First-principles data

DFT-r2SCAN run on CaAgGa2Al2 in P-3m1 finished: volume per atom = 19.3 Å3/atom
DFT-r2SCAN run on CaRh6Ge3Si in P-6m2 finished: volume per atom = 15.1 Å3/atom
DFT-r2SCAN run on SrFeGe2 in P2_1/m finished: volume per atom = 21.0 Å3/atom
DFT-r2SCAN run on ScRh5Al4 in P4/mmm finished: volume per atom = 13.8 Å3/atom
DFT-r2SCAN run on K2SrCu(NO2)6 in Fmmm finished: volume per atom = 13.4 Å3/atom; vs measured: volume 13.56 Å³/atom (diffraction)
r2SCAN+rVV10 run on Rb3U3VS8 in R-3m finished: volume per atom = 28.1 Å3/atom
DFT-r2SCAN run on GdPdAl in P-62m finished: volume per atom = 20.2 Å3/atom
DFT-r2SCAN run on TiPtCuZn in F-43m finished: volume per atom = 14.1 Å3/atom